Simulation summary

Experimentally, unstrained Fe3Ge (Pm-3m) has an ordered moment of 2.2 μB (for Fe, magnetization and Mossbauer spectroscopy). L12 Fe3Ge (-2% uniaxial strain along [001]) was studied in r²SCAN, where its electronic density of states near the Fermi level (within about 0.2 eV) equals 0.393 states/eV per atom, its average electron speed at the Fermi level equals 5.265 10⁵ m/s, its spin polarization around the Fermi energy equals 8.65 % and its max. atomic spin moment ms equals 2.728 μB.
Within PBEsol, Fe5Si [No. 164] (-0.5% biaxial strain in the (0001) plane) is found to have an electronic density of states near the Fermi level (within about 0.2 eV) of 0.808 states/eV per atom, a spin polarization around the Fermi energy of -12.14 %, a max. atomic spin moment ms of 2.315 μB, a spin-orbit-induced magnetic anisotropy energy (positive for an easy axis) of -0.001 meV/atom, a magnetocrystalline anisotropy energy per unit volume (positive values favor an easy axis) of -0.017 MJ/m³ and a M_orb for the most magnetic atomic species of 0.036 μB.
YbGa2Al2 [No. 139] was studied in PBEsol (remark: doubtful: two programs disagree under PBEsol), where its electronic density of states near the Fermi level (within about 0.2 eV) equals 0.306 states/eV per atom.
Y3CoTe [No. 11] (+3% shear strain between [010] and [100]) was studied in r2SCAN+rVV10, where its electronic density of states near the Fermi level (within about 0.2 eV) equals 0.639 states/eV per atom.
Within HSE06, Cu3AsSe4 [I-42m] (+5.4% shear strain between [100] and [001]) is found to have an electronic density of states near the Fermi level (within about 0.2 eV) of 0.064 states/eV per atom.
Ti3SbO2 [No. 164] (at 6 GPa) was studied in LDA+U, where its electronic density of states near the Fermi level (within about 0.2 eV) equals 0.784 states/eV per atom.
Y3PSb2 [No. 164] was studied in LDA, where its electronic density of states near the Fermi level (within about 0.2 eV) equals 0.175 states/eV per atom.
Within PBEsol, Zr5Ni2Au [No. 115] is found to have an electronic density of states near the Fermi level (within about 0.2 eV) of 0.836 states/eV per atom.
MnFe4Co4Ni [No. 99] (-3% uniaxial strain along [110]) was studied in GAM, where its electronic density of states near the Fermi level (within about 0.2 eV) equals 1.031 states/eV per atom, its spin polarization around the Fermi energy equals -63.17 % and its max. atomic spin moment ms equals 3.020 μB.
Within OFR2, Pt3TeSe3S2 [Cm] (-1.5% biaxial strain in the (010) plane) is found to have an electronic density of states near the Fermi level (within about 0.2 eV) of 0.181 states/eV per atom.
ScInSeTe2 [No. 166] was studied in r2SCAN+D3(BJ), where its electronic density of states near the Fermi level (within about 0.2 eV) equals 0.158 states/eV per atom.
Within PBEsol, Ti2Cu3 [I4/mmm] (+1% biaxial strain in the (001) plane) is found to have an electronic density of states near the Fermi level (within about 0.2 eV) of 0.969 states/eV per atom, a spin polarization around the Fermi energy of -1.04 %, a max. atomic spin moment ms of 0.223 μB, a strain energy of 1.240 meV/atom and an average in-plane stress (tensile positive) of 1.455 GPa.
In2Fe2STe3 [No. 156] was studied in r²SCAN, where its electronic density of states near the Fermi level (within about 0.2 eV) equals 0.260 states/eV per atom, its spin polarization around the Fermi energy equals 82.83 % and its max. atomic spin moment ms equals 2.886 μB.
CdO [Fm-3m] (-1.5% uniaxial strain along [001]) was studied in LDA, where its electronic density of states near the Fermi level (within about 0.2 eV) equals 0.180 states/eV per atom, its average electron speed at the Fermi level equals 2.277 10⁵ m/s, its strain energy equals 1.692 meV/atom and its uniaxial normal stress (compression negative) equals -3.011 GPa.
Within LDA, Ag3Al5 [Cm] is found to have an electronic density of states near the Fermi level (within about 0.2 eV) of 0.264 states/eV per atom.
U4Ir4TlIn [P4/m] (+1.5% biaxial strain in the (001) plane) was studied in PBEsol, where its electronic density of states near the Fermi level (within about 0.2 eV) equals 1.995 states/eV per atom, its spin polarization around the Fermi energy equals 42.39 %, its max. atomic spin moment ms equals 0.693 μB, its strain energy equals 4.677 meV/atom and its average in-plane stress (tensile positive) equals 2.524 GPa.